First-principles data

[r²SCAN+D3(BJ)] C12H8N2Te4 [P-1, No. 2], under biaxial strain of +2% in the (001) plane: volume = 13.2 A^3/atom
[r2SCAN] TaZnCd2In3 [C2/m, No. 12]: volume = 21.7 A^3/atom
[GAM] CrNiF6 [R-3, No. 148], under biaxial strain of -3% in the (0001) plane: volume = 11.7 A^3/atom
[LDA] ordered Sr0.8Ba0.2S [I4/mmm, No. 139]: volume = 26.9 A^3/atom
[PBEsol] TaIrCo4 [F-43m, No. 216], under biaxial strain of -1.5% in the (001) plane: volume = 11.7 A^3/atom
[PBEsol] MoMnFeGa [P-43m, No. 215]: volume = 12.1 A^3/atom
[r²SCAN+D3(BJ)] S [P21/c, No. 14], under 6 GPa pressure: volume = 19.8 A^3/atom; vs experimental value: S (Fddd) at ambient pressure: volume = 26.15 Å³/atom (293 K, diffraction)
[SevenNet-l3i5 (machine-learned potential)] SrPtZn4 [P-6m2, No. 187]: volume = 19.2 A^3/atom
[PBEsol] ordered Rh5Sn0.5Ge2.5 [Pm, No. 6], under biaxial strain of +1.5% in the (001) plane: volume = 14.3 A^3/atom
[PBEsol] V2PdAuS4 [P312, No. 149], ε_[0001] = -0.5%, uniaxial: volume = 15.7 A^3/atom
[rev-vdW-DF2] CuTaF6 [C2/m, No. 12]: volume = 14.8 A^3/atom
[PBEsol] MnRh3Al2 [P4/mmm, No. 123] (remark: not the ground state): volume = 13.3 A^3/atom
[LDA] WC2 [R-3m, No. 166]: volume = 8.3 A^3/atom
[r2SCAN] Ga5N3P2 [R3m, No. 160], under biaxial strain of -1.5% in the (0001) plane: volume = 14.3 A^3/atom
[r2SCAN] Ba4Zr3O10 [I4/mmm, No. 139]: volume = 15.7 A^3/atom
[PBEsol] Mg2ZrRu4Ge [P4/mmm, No. 123]: volume = 14.8 A^3/atom
[MACE-MPA-0 (machine-learned potential)] MoAl5 [R32, No. 155]: volume = 15.1 A^3/atom; vs experimental value: MoAl5 (R-3c): volume = 15.47 Å³/atom (diffraction)
[r2SCAN] AgCu8 [P-31m, No. 162]: volume = 12.2 A^3/atom
[PBEsol] CuBr2 [Pa-3, No. 205]: volume = 20.8 A^3/atom; vs experimental value: CuBr2 (C2/m): volume = 25.58 Å³/atom (293 K, diffraction)
[PBEsol] ZrVSi2O7 [C2, No. 5], ferromagnetic (010) planes stacked antiferromagnetically: volume = 11.6 A^3/atom
[PBEsol] chalcopyrite AgGaS2: volume = 20.9 A^3/atom; vs experimental value: volume = 21.30 Å³/atom (diffraction)
[r2SCAN] Ti2NbCu6 [P6/mmm], at 4.5 GPa: volume = 12.8 A^3/atom
[rVV10] C7H6ClNO2 [P-1], at 3 GPa: volume = 9.0 A^3/atom; vs experimental value: C7H6ClNO2 (P-1) at ambient pressure: volume = 10.99 Å³/atom (293 K, diffraction)
[r2SCAN] CoMoAs2 [P63/mmc, No. 194]: volume = 14.8 A^3/atom